In experiments on Pd (Fm-3m), the work function is 5 eV (polycrystal, outgassed and annealed at high temperature in high vacuum). When the (001) surface of Pd (Fm-3m) (9.7 Å film) is calculated with r²SCAN+SOC, the work function Φ is 5.1 eV.

We ran GGA-PBE on the point defect Nb_{Zr} (site 1 of 2) in monoclinic HfZr2GeO8 (Pm) (1 in every 4 substituted) and found that its total spin moment per cell is 1 Bohr magnetons and its largest atomic spin magnetic moment is 0.628 Bohr magnetons.

Measurements on ZrO2 (phase not stated) find an electron affinity of 2.4 eV. We ran GGA-PBEsol on ferroelectric orthorhombic ZrO2(1 0 0) surface (10.6 Å thick film) and found that its EA is 3.6 eV.

When Tl3AlGa2Se5Te (Cm) is calculated with revPBE+D3(BJ), the conduction-band effective mass is 0.08 m_e.

When a free-standing 2D crystal of tetragonal LaBiO2I2 (P4mm) (thickness of 3 layers) is calculated with r²SCAN+rVV10 (remark: doubtful), the EA is 6.0 eV.

We ran GGA-PBEsol on a thin film exposing the (110) face of NiCuAl (thickness ≈ 12 Å, In substituted for the outermost Al) and found that its average DOS within approximately ±0.2 eV of the Fermi level is 0.468 states/eV per atom.

When rhombohedral NaBiS2(11-20) surface (R-3m) (8.1 Å thick film) is calculated with r²SCAN, the E_vac − E_VBM is 4.9 eV.

We ran GGA-PBEsol on a neutral S-on-As antisite in a sheet of AsSbSTe2 (under +1.5% of biaxial strain in its plane, 35-atom cell, from the pure elements) and found that its formation energy is 0.9 eV.

When Ge (Fd-3m) is measured, the volume is 22.63 Å³/atom (diffraction). When simple cubic Ge is calculated with MACE-MPA-0 (machine-learned potential), the V/N is 20 A^3/atom.

When orthorhombic YAl2N3(1 1 0) surface (Cmc2_1) (15.0 Å thick film) is calculated with rev-vdW-DF2, the E_vac − E_VBM is 4.0 eV.

We ran TPSS on a neutral Se vacancy in LiSbSe2 (R-3m) (28-atom cell, from the pure elements) and found that its formation energy is 1.8 eV.

When a free-standing 2D crystal of monoclinic ordered ThSe0.5S2.5 (Pm) (thickness of 2 layers) is calculated with r²SCAN+rVV10 (remark: doubtful), the EA is 4.5 eV.